DFT results

Compound	Symmetry	System	Theory	Remark	Result	measured
orthorhombic NiSi (nickel monosilicide)	Pmmn	+1.2% biaxial strain in the (010) plane	DFT-LDA	without LO-TO splitting	highest optical phonon frequency at Γ 413 cm⁻¹	NiSi (Pnma): highest zone-centre phonon 398 cm⁻¹ (film, Raman scattering at room temperature)
CsH2PO3Te	Cm	-	DFT-LDA	-	average electron effective mass 0.62 m₀	-